DFT results

Within r²SCAN, CuMg$_{2}$GaS$_{4}$ (No. 82) is found to have a density of 3.128 g/cm³, a mean distance to the nearest neighbour of 2.334 Å, a lattice constant a of 5.488 Å, a lattice constant c of 10.93 Å and a mean distance from the Mg site to its 4 nearest neighbours of 2.445 Å.

Within r²SCAN, PdNiGe (No. 129) is found to have a resistivity at 300 K of 12 μΩ cm.

CaMg$_{5}$Se$_{6}$ (No. 12) (ε$_{biax}$ = +1% in the (100) plane, all other strains zero) was studied in r²SCAN (remark: without LO-TO splitting), where its highest zone-center phonon equals 313 cm-1.

Sr3BeN2O (P4/mmm) was studied in HSE, where its formation energy equals -1.4 eV/atom.

TiIrRhCu (No. 216) was studied in GGA-PBEsol, where its bulk modulus equals 239 GPa.

Ti4ZnInN2 (P-6m2) (-3% uniaxial strain along [1-100]) was studied in LAK, where its density of states within about 0.2 eV of the Fermi level equals 0.449 states/eV per atom.

Within GGA-PBEsol, YScIn$_{2}$N$_{4}$ (No. 166) is found to have a long-wavelength refractive index (mean over directions) of 3.003.

Within r²SCAN, InSbS (No. 11) is found to have a lowest optical phonon at the zone centre (negative if imaginary) of 44.14 cm⁻¹, a mean lattice thermal conductivity at 300 K of 5.140 W/(m K) and a mean lattice thermal conductivity at 300 K with a single isotope of each element of 5.170 W/(m K).

half-Heusler HfPdSn was studied in PBEsol on HSE06 bands+SOC, where its electron mobility at 300 K (mean over directions) equals 225.6 cm²/(V s) and its hole mobility at 300 K (mean over directions) equals 115.6 cm²/(V s).

Experimentally, Pb0.2Sn0.8Se0.2Te0.8 (alloy, Fm-3m) has a Debye temperature of 190.5 K (from elastic constants, from measured sound speeds). PbSn$_{4}$SeTe$_{4}$ (No. 139) was studied in PET-MAD-S 1.6 (machine-learned potential), where its elastic constant C44 equals 9.04 GPa, its Poisson's ratio (Hill average) equals 0.286, its longitudinal speed of sound in a polycrystal equals 3.148 km/s, its transverse speed of sound in a polycrystal equals 1.723 km/s and its elastic Debye temperature equals 180.2 K.

Within HISS+SOC, PdPtSn$_{2}$S$_{8}$ (No. 2) is found to have a computed band gap of 1.4 eV.

Within LDA, CsIrS2 (R3m) is found to have a volume of 21 Å³/atom.

Within revTPSS, Sc$_{3}$ZnN (No. 176) is found to have a computed band gap of 0.0 eV.

BaCaN4 (C2) (-3% biaxial strain in the (001) plane) was studied in PET-OMat-S (machine-learned potential), where its volume equals 16 Å³/atom.

Within BLYP+U+SOC, NiZrF$_{6}$ (No. 225) is found to have a largest spin moment on one atom of 1.861 μB and a largest orbital moment on one atom, in size of 0.172 μB.

Within SevenNet-l3i5 (machine-learned potential), Eu$_{2}$O$_{2}$Se (No. 164) is found to have a highest zone-centre vibration of the computed cell of 424.4 cm⁻¹.

Be$_{2}$Br$_{3}$Cl (No. 1) was studied in r2SCAN+D3(BJ), where its volume equals 26 Å³/atom.

SrMg$_{2}$PAs (No. 156) (in the unit cell of CaMg$_{2}$PAs) was studied in GGA-PBEsol, where its computed smallest direct gap equals 2.129 eV.

Within BEEF-vdW, Ru$_{3}$PtNi$_{2}$ (No. 156) is found to have a magnetic moment of 0.2 μB/atom.

Within SevenNet-l3i5 (machine-learned potential), CaLa$_{2}$GeO (No. 123) is found to have an elastic constant C44 of 29.70 GPa, a Poisson's ratio (Hill average) of 0.323, a longitudinal speed of sound in a polycrystal of 4.051 km/s, a transverse speed of sound in a polycrystal of 2.072 km/s and an elastic Debye temperature of 239.5 K.

KAlS$_{2}$ (No. 166) was studied in SCAN (remark: doubtful: it includes the strain energy of another functional's geometry), where its formation energy equals -1.4 eV/atom.

Experimentally, TaIr3 (Pm-3m) has a volume of 14.70 Å³/atom (diffraction). L12 TaIr$_{3}$ was studied in rev-vdW-DF2, where its volume equals 15 Å³/atom.

Within GGA-PBEsol, VCrIr3Mn3 (P-6m2) (+1% uniaxial strain along [11-20]) (remark: without LO-TO splitting) is found to have a highest zone-center phonon of 293 cm-1.

TiPt$_{2}$Ag (No. 139) was studied in BEEF-vdW, where its density of states within about 0.2 eV of the Fermi level equals 0.469 states/eV per atom, its mean Fermi velocity equals 4.504 10⁵ m/s, its Drude plasma energy (mean over directions) equals 4.353 eV, its Drude plasma energy (in the basal plane) equals 3.797 eV, its Drude plasma energy (along c) equals 5.292 eV and its resistivity times mean free path, ρλ (mean over directions) equals 13.29 10⁻¹⁶ Ω m².

CuIn$_{4}$AlS$_{8}$ (No. 111) was studied in GGA-PBEsol (remark: doubtful), where its static dielectric constant equals 11.

Within EAM (force field), delta-Pd$_{2}$Al$_{3}$ (+1% (11-20) biaxial strain) is found to have an energy relative to the unstrained cell of -3.408 meV/atom and a mean in-plane stress, positive in tension of -2.132 GPa.

Ga$_{7}$As$_{6}$P (No. 119) was studied in r²SCAN, where its lowest optical phonon at the zone centre (negative if imaginary) equals 51.21 cm⁻¹, its mean lattice thermal conductivity at 300 K equals 31.38 W/(m K), its lattice thermal conductivity across the c axis at 300 K equals 35.93 W/(m K) and its mean lattice thermal conductivity at 300 K with a single isotope of each element equals 32.03 W/(m K).

zinc-blende CdSe (F-43m) (-1.2% biaxial strain in the (110) plane) was studied in PET-OMAD-S (machine-learned potential), where its energy relative to the unstrained cell equals 1.772 meV/atom and its mean in-plane stress, positive in tension equals -0.856 GPa.

VNbC2 (Pmm2) was studied in MACE-MPA-0 (machine-learned potential), where its volume equals 11 Å³/atom.

Within GGA-PBEsol, In$_{3}$BN$_{3}$P (No. 156) (-2% (11-20) biaxial strain) is found to have a volume of 14 Å³/atom.

Ca2Pd3Ag (R-3m) was studied in r²SCAN, where its density of states within about 0.2 eV of the Fermi level equals 0.380 states/eV per atom, its Drude plasma energy (mean over directions) equals 4.462 eV, its Drude plasma energy (in the basal plane) equals 4.341 eV, its Drude plasma energy (along c) equals 4.694 eV, its resistivity times mean free path, ρλ (mean over directions) equals 16.56 10⁻¹⁶ Ω m² and its resistivity times mean free path, ρλ (in the basal plane) equals 17.38 10⁻¹⁶ Ω m².

Within r²SCAN, LaYCu2S4 (P-3m1) (+1.5% biaxial strain in the (11-20) plane) (remark: without LO-TO splitting) is found to have a highest zone-center phonon of 417 cm-1.